Rb2Au3 in Immm by r²SCAN -> ΔEf -0.3 eV/atom
ThPtIn in P-62m by r²SCAN -> calculated density 12.88 g/cm3, formation energy ΔEcp relative to the most competing phases -56 meV per atom, cohesive energy 5.76 eV/atom, electronic density of states at the Fermi level N(EF) 0.41 per eV per atom
Mo3O9·H2O in Cm by r2SCAN, of the electrons alone, at long wavelengths -> optical anisotropy Δn 0.316, optical index n 2.246
TeO2 in P21/c by r2SCAN+D4 -> V/N 15 Å³/atom; vs experiment: TeO2 (P41212): volume 14.66 Å³/atom (diffraction)
Ba3TcN3 in P6_3/m by r2SCAN+rVV10 -> magnetic moment 0.0 μ_B/atom
NdYSbTe3 in Pm by r2SCAN+rVV10 -> current spin polarization (I_maj − I_min)/(I_maj + I_min) 0.0 %, rms electron velocity at the Fermi level 12.90 10⁵ m/s, smallest principal plasma frequency 0.59 eV, product of bulk resistivity and electron mean free path 33.2 10⁻¹⁶ Ω m², ρλ along the best axis 22.2 10⁻¹⁶ Ω m², intraband plasma frequency maximised over crystal directions 5.41 eV
KLi2PS4 in I-42m, wavelength: 1064 by crystal optics for second-harmonic generation (r2SCAN's bands, shifted to HSE06's gap) -> birefringence Δn at 1064 nm 0.004
KCaH3 in Pnma by the Bethe-Salpeter equation (on r2SCAN's bands) -> BSE-calculated electron–hole binding energy of the lowest-lying spin-singlet exciton 1.112 eV, splitting between the lowest singlet and the lowest bright exciton 223 meV, splitting between the lowest singlet and the first non-dark singlet 88 meV, total oscillator strength f_tot of the first bright exciton 2.92 per nm³, oscillator strength f of the lowest-energy bright exciton, maximized over light polarization 8.8 per nm³, ΔEST 294.0 meV
NaIn3Se3 in Pnnm by r2SCAN+rVV10 -> magnetic moment 0.0 μ_B/atom
TlSrPOS3 in Pnma by r²SCAN -> pressure derivative of the average refractive index (dn/dP) 45.34 10⁻³ per GPa, maximum stress-optic constant C 36.05 per TPa, maximum acousto-optic figure of merit M2 for longitudinal waves 108.64 10⁻¹⁵ s³/kg, maximum n⁷p²/(ρv) for Brillouin scattering 1587.2 10⁻⁹ m² s/kg
Li2SrNF in Cmcm by r2SCAN+rVV10 -> magnetic moment 0.0 μ_B/atom
cubic perovskite CsCaBr3 in Pm-3m by r²SCAN -> optical dielectric constant 2.87, frequency of the lowest-lying optical mode 35 cm⁻¹, maximum vibrational wavenumber 245 cm⁻¹
LaO3H3 in C2/m by HSE06 -> optical dielectric constant 3.09, frequency of the lowest Γ-point optical mode -820 cm⁻¹, wavenumber of the highest vibrational mode at the Brillouin zone center with TO–LO splitting 3854 cm⁻¹
Na3LuTiO5 in C2 by HSE06 (remark: without LO-TO splitting) -> maximum zone-center phonon frequency (no LO-TO splitting) 665 cm⁻¹
KIO3 in Cm by DD-r2SCANH with spin-orbit coupling -> lowest direct band-to-band transition energy minus band gap in DD-r2SCANH 0.00 eV
NaPdTlIn3 in Pmma by a learned potential, at 300 K with vibrations, on a structure that the potential relaxed and DFT didn't -> MLIP atomic volume at 300 K with phonon contributions 23.45 Å³/atom